Calculated properties

Compound & Space group & System & expt. & Theory & Remark & Result \\
\hline
Sc2Ge2Te5 & No. 164 & under 6 GPa pressure & - & GLLB-SC & - & computed E_gap 0.46 eV \\
SnGe4Si & No. 156 & - & - & PBEsol & - & cell volume per atom 24.1 Å3/atom \\
SrCaPb2O6 & P4/mmm & - & - & PBEsol & doubtful & near-Fermi-level density of states (DOS, window half-width ≈ 0.2 eV) 0.081 states/eV per atom \\
BaCuGaH6 & F-43m & - & - & revTPSS & doubtful: it includes the strain energy of another functional's geometry & heat of formation -0.02 eV atom⁻¹ \\
TiPtSi2 & No. 31 & under biaxial strain of -1.5% in the (001) plane & - & SevenNet-l3i5 (machine-learned potential) & - & energy difference ΔE with respect to the unstrained lattice 3.630 meV per atom; average in-plane normal stress (+ tensile, − compressive) -2.723 GPa \\
Ga3AlN4 & No. 6 & under biaxial strain of -2% in the (001) plane & - & PBE & - & unit cell dimension a 5.090 Å; b 3.131 Å; unit cell dimension c 5.601 Å; theoretical density 5.434 g cm⁻³; average nearest-neighbor distance 1.918 Å; minimum distance from Al to its nearest neighbors 1.887 Å \\
PdNi2 & No. 15 & under biaxial strain of -0.8% in the (010) plane & - & PW91 & - & near-Fermi-level density of states (DOS, window half-width ≈ 0.2 eV) 1.609 states/eV per atom; spin polarisation in the vicinity of the Fermi level -78.29 %; largest on-site spin moment 0.700 μ_B \\
In4AuSb5 & No. 160 & - & - & r2SCAN & - & computed E_gap 0.00 eV \\
SiGe & Pmma & -1.6% uniaxial strain along [001] & Si0.5Ge0.5 (alloy, amorphous): optical gap 1.43 eV (film, hydrogenated a-Si,Ge:H, about 50 at.% Ge, magnetron sputtered, Tauc plot) & PBEsol & - & computed E_gap 0.29 eV \\
SnPSe3 & P21/c & -2% uniaxial strain along [100] & unstrained SnPSe3 (P21/c): volume 25.23 Å³/atom (diffraction) & LDA & - & cell volume per atom 23.7 Å3/atom \\
Sn3GeS2Se6 & No. 164 & - & - & PET-OMat-S+D3(BJ) (machine-learned potential) & - & elastic stiffness c44 6.64 GPa \\
PtAgCuAl & No. 47 & ε = +1.6% along [010], all other strain components zero & - & LAK & - & near-Fermi-level density of states (DOS, window half-width ≈ 0.2 eV) 0.332 states/eV per atom; average electron speed at the Fermi level 7.983 10⁵ m/s \\